B33 HfPt (Cmcm): calculated and measured properties

Formation energy. Calculations give -1.207 eV/atom with LAK, -1.152 eV/atom with PET-OMat-S (machine-learned potential), -1.128 eV/atom with DFT-LDA, -1.259 eV/atom with HSE06, corrected for spin-orbit coupling, -1.132 eV/atom with vdW-DF-cx, -1.249 eV/atom with HSE06+D3, -1.117 eV/atom with DFT (PBE), -1.211 eV/atom with r2SCAN+D3, -1.221 eV/atom with r2SCAN meta-GGA, -1.278 eV/atom with HSE06 hybrid DFT, -1.183 eV/atom with OFR2, -1.113 eV/atom with DFT (PBEsol), -1.14 eV/atom with RPA, on the r2SCAN structure and -1.144 eV/atom with r2SCAN-L. In the lab it is -226 kJ/mol, or -1.171 eV/atom (formation enthalpy, experimental value quoted from Gachon et al.).